* NaRuF6 (space group R-3), +0.5% biaxial strain in the (0001) plane: HSE06 (remark: doubtful: it relaxed to a cell whose proportions differ from the given one's by over 8%; without LO-TO splitting) top zone-centre optical mode 688 cm^-1
* InGaNAs (space group R3m), -2% biaxial strain in the (0001) plane: r²SCAN (remark: without LO-TO splitting) top zone-centre optical mode 573 cm^-1
* PtS (space group P42/m), -3% uniaxial strain along [110]: r²SCAN (remark: without LO-TO splitting) top zone-centre optical mode 444 cm^-1
* MoP (space group P-6m2): HSE06 (remark: without LO-TO splitting) top zone-centre optical mode 423 cm^-1; vs observed: highest zone-centre phonon 409 cm⁻¹ (single crystal, Raman at room temperature)
* BaLa2Pt (space group R3m): MACE-MPA-0 (machine-learned potential) (remark: without LO-TO splitting) top zone-centre optical mode 109 cm^-1
* ordered W0.5Mo0.5S1.75Se0.25 (space group P3m1), +0.75% biaxial strain in the (0001) plane: PET-OMAD-S+D3(BJ) (machine-learned potential) (remark: without LO-TO splitting) top zone-centre optical mode 459 cm^-1
* CaNb2O6 (space group C2/m), -1% biaxial strain in the (001) plane: GGA-PBEsol (remark: without LO-TO splitting) top zone-centre optical mode 848 cm^-1; vs observed: unstrained CaNb2O6 (Pbcn): highest zone-centre phonon 904 cm⁻¹ (powder, FT-Raman at room temperature)
* RuPt5 (space group C2/m): GGA-PBEsol (remark: without LO-TO splitting) top zone-centre optical mode 209 cm^-1
* NbFePt2 (space group P4/mmm): PET-OMat-S (machine-learned potential) (remark: without LO-TO splitting) top zone-centre optical mode 199 cm^-1
* CaLaCuGa (space group F-43m): HSEsol (remark: without LO-TO splitting) top zone-centre optical mode 182 cm^-1
* AlGaF6 (space group R-3): WC (remark: without LO-TO splitting) top zone-centre optical mode 656 cm^-1
* MgSc2Hf (space group P4/mmm): GGA-PBEsol (remark: without LO-TO splitting) top zone-centre optical mode 241 cm^-1
* BaHg2 (space group Imma), on the lattice of BaIn2: SevenNet-l3i5 (machine-learned potential) (remark: without LO-TO splitting) top zone-centre optical mode 85 cm^-1
* BaCuAs (space group P-6m2), on the lattice of BaPdAs: GGA-PBEsol (remark: without LO-TO splitting) top zone-centre optical mode 171 cm^-1
* CsNaOsO4 (space group I-4): MACE-MPA-0 (machine-learned potential) (remark: without LO-TO splitting) top zone-centre optical mode 858 cm^-1
* β-PbO2 (space group P42/mnm), +1.5% biaxial strain in the (110) plane, other dimensions held: r²SCAN (remark: without LO-TO splitting) top zone-centre optical mode 608 cm^-1; vs observed: unstrained PbO2 (P42/mnm): highest zone-centre phonon 653 cm⁻¹ (Raman)